Q: What does GFN1-xTB (tight binding) give for GeBi₄Te₇ (P-3m1, No. 164) (at 4 GPa)?
A: The volume is 28 A^3/atom.

Q: What does LDA give for Al₂NP (P3m1, No. 156) (-1.2% biaxial strain in the (10-10) plane)?
A: The volume is 14 A^3/atom.

Task: estimate the PBEsol result for NiPtCoFe (Pmmm, No. 47).
Answer: volume 12 A^3/atom

Q: What does PBE give for Hf₂SrPbO₆ (Amm2, No. 38)?
A: The volume is 15 A^3/atom.

Task: estimate the PBEsol result for Zn₃Mg₄O₇ (R3m, No. 160) (+1% biaxial strain in the (0001) plane).
Answer: volume 10 A^3/atom

Task: estimate the PET-MAD-S 1.6 (machine-learned potential) result for Al₃Ga₂ScN₆ (Cm, No. 8).
Answer: volume 11 A^3/atom

Q: What does PET-OMat-S (machine-learned potential) give for NbTaTiC₃ (P-3m1, No. 164) (P-3m1 order with 0% unlike pairs)?
A: The volume is 11 A^3/atom.

Q: What does PBEsol give for InVCSn (P3m1)?
A: The volume is 19 A^3/atom.

Task: estimate the PBEsol result for theta-TaN (P-6m2).
Answer: volume 11 A^3/atom
As measured, it has a volume of 10.78 Å³/atom (diffraction).

Task: estimate the PBEsol result for Al₂InSb₃ (P3m1, No. 156) (at 4.5 GPa).
Answer: volume 29 A^3/atom

Q: What does SevenNet-l3i5 (machine-learned potential) give for AlGaIn₂N₄ (Cm, No. 8) (-1% biaxial strain in the (001) plane)?
A: The volume is 13 A^3/atom.

Q: What does PW91 give for Ge₃N₄ (I-43d, No. 220)?
A: The volume is 12 A^3/atom.

Q: What does EAM (force field) give for PtW (P4/mmm, No. 123) (-1.5% uniaxial strain along [110])?
A: The volume is 17 A^3/atom.

Q: What does PBEsol give for W3MoO12 (I4mm) (+1.2% biaxial strain in the (001) plane)?
A: The volume is 14 A^3/atom.

Task: estimate the PBEsol result for perovskite MnRbF₃ (-4.5% biaxial strain in the (001) plane).
Answer: volume 14 A^3/atom

Q: What does PET-OMat-S (machine-learned potential) give for NbTaCN (P3m1, No. 156) (+2.4% biaxial strain in the (11-20) plane)?
A: The volume is 14 A^3/atom.

Task: estimate the PBE result for Zn₅S₄Te (R3m, No. 160).
Answer: volume 22 A^3/atom

Task: estimate the PBEsol result for Cd₇S₅Se₂ (R3m, No. 160) (+1% uniaxial strain along [1-100]).
Answer: volume 26 A^3/atom

Task: estimate the PET-OMat-S (machine-learned potential) result for Ag3Cu2NiSn2 (Pmm2).
Answer: volume 17 A^3/atom

Task: estimate the Stillinger-Weber (force field) result for wurtzite CdSe (P63mc) (+3% uniaxial strain along [0001]).
Answer: volume 28 A^3/atom
In experiments on unstrained CdSe (P63mc), the volume is 28.05 Å³/atom (diffraction).

Task: estimate the r²SCAN result for HgSrPBr (Pmm2, No. 25).
Answer: volume 31 A^3/atom

Q: What does SevenNet-l3i5 (machine-learned potential) give for SnRuSr₂O₆ (P4/mmm, No. 123)?
A: The volume is 13 A^3/atom.

Task: estimate the PBEsol result for cubic ScN.
Answer: volume 11 A^3/atom
In experiments on it, the volume is 11.39 Å³/atom (diffraction).

Task: estimate the PET-OMat-S (machine-learned potential) result for MgAg2Sc (Fm-3m).
Answer: volume 19 A^3/atom

Task: estimate the PBE+D3(BJ) result for Bi₄O₄Cl₃Br (Amm2, No. 38) (+3% biaxial strain in the (001) plane).
Answer: volume 20 A^3/atom

Task: estimate the MACE-MPA-0 (machine-learned potential) result for Sn₈AuPd (C222, No. 21) (-1% biaxial strain in the (001) plane).
Answer: volume 25 A^3/atom

Q: What does PET-MAD-S 1.6 (machine-learned potential) give for BaNa₄S₂Cl₂ (P4/mmm, No. 123)?
A: The volume is 30 A^3/atom.

Q: What does r²SCAN give for PbCa₂ (Fm-3m, No. 225)?
A: The volume is 37 A^3/atom.

Task: estimate the LDA result for Ni₄GeSi₃ (Amm2, No. 38) (-0.75% biaxial strain in the (001) plane).
Answer: volume 11 A^3/atom

Task: estimate the SevenNet-0 (machine-learned potential) result for Al2O3 (R-3) (-3% biaxial strain in the (0001) plane).
Answer: volume 9 A^3/atom
In experiments on unstrained Al2O3 (R-3c), the volume is 8.47 Å³/atom (diffraction).

Q: What does AM05 give for Ga₂Th (I4₁/amd, No. 141) (+0.8% biaxial strain in the (001) plane)?
A: The volume is 22 A^3/atom.
In experiments on unstrained Ga2Th (I41/amd), the volume is 21.95 Å³/atom (diffraction).

Task: estimate the PW91 result for Cd₂AsCl (P3m1, No. 156) (-1% uniaxial strain along [0001]).
Answer: volume 31 A^3/atom